formula  symmetry  case  theory  remark  result  experiment
TaTiMn$_4$B$_2$  No. 38  -  PBEsol  -  magnetization M 0.1 Bohr magnetons per atom  -
CaAgSb  No. 62  (001)-plane biaxial strain: +1.5%  optB88-vdW  -  average volume per atom 25 Å³ per atom  unstrained CaAgSb (Pnma): volume 24.75 Å³/atom (diffraction)
Y$_3$MnFeSb$_3$O$_{14}$  No. 166  -  r2SCAN  -  calculated density 5.920 g/cc; mean NN distance 2.021 Å; a 7.385 Å; c-axis length 17.22 Å; avg. NN distance at the Y site (8 neighbors) 2.426 Å  -
Rh$_4$AgCu  No. 38  -  vdW-DF-C09  doubtful: it includes the strain energy of another functional's geometry  formation energy 0.2 eV per atom  -
monoclinic zirconia  No. 14  shear strain of +2.25% between the [100] and [010] directions  HSE06  -  calculated energy band gap 5.3 eV  unstrained ZrO2 (monoclinic, P21/c): band gap 5.83 eV (direct)
Sc$_4$RuCo  No. 97  P = 4 GPa  HSEsol  -  average volume per atom 18 Å³ per atom  -
C$_{18}$H$_4$F$_4$N$_4$S$_4$  No. 2  -  MS1  doubtful: it includes the strain energy of another functional's geometry  formation energy -0.1 eV per atom  -
L10 AuCu  -  -4.5% biaxial (100) strain at constant perpendicular cell length  r2SCAN+SOC  -  DOS within ~0.2 eV of E$_F$ 0.254 states/eV per atom; ⟨v$_F$⟩ 11.66 10⁵ m/s; strain energy per atom 73.62 meV/atom; mean in-plane stress (negative in compression) -20.11 GPa  -